Simulation summary

- Ni2In-type CaF2 in No. 194: HSE06 hybrid DFT calculated band-gap energy 8.3 eV [lab value: CaF2 (Fm-3m): band gap 11.8 eV]